| Crystal | Symmetry | System | lab value | Theory | Result |
|---|---|---|---|---|---|
| MgZnTeSe | P3m1 | - | - | HSE | computed least direct gap 2.54 eV |
| trigonal PtSbTe | P3m1 | spin-orbit: if heavy | - | Ziman's formula (on r2SCAN's electron-phonon coupling, with PBEsol's spin-orbit correction) | rise of the phonon-limited resistivity with temperature at 300 K in r2SCAN, with any correction for spin-orbit coupling 0.345 % per K |
| tetragonal MgCdZn$_2$O$_4$ | I-42m | - | - | HSE | net moment 0.00 μB per atom |
| 27R-SiC | - | - | - | AMSET (on r2SCAN's bands) | mobility of electrons in the photodiode 1545.7 cm²/(V s); mobility of holes in the photodiode 322.0 cm²/(V s) |
| hexagonal Cs$_3$Cr$_2$Br$_9$ | P6$_3$/mmc | - | volume 32.60 Å³/atom (diffraction) | r²SCAN | volume 34.2 Å³ per atom |
| hexagonal HoBr$_2$F | P6$_3$/mmc | - | - | r2SCAN+rVV10 | bulk modulus 35 GPa |
| Ca4YSe5 | I4/mmm | - | - | r²SCAN | root-mean-square Fermi velocity 6.23 10⁵ m/s |
| monoclinic LiSiS$_2$ | P2/m | - | - | r2SCAN+rVV10 | volume 18.4 Å³ per atom |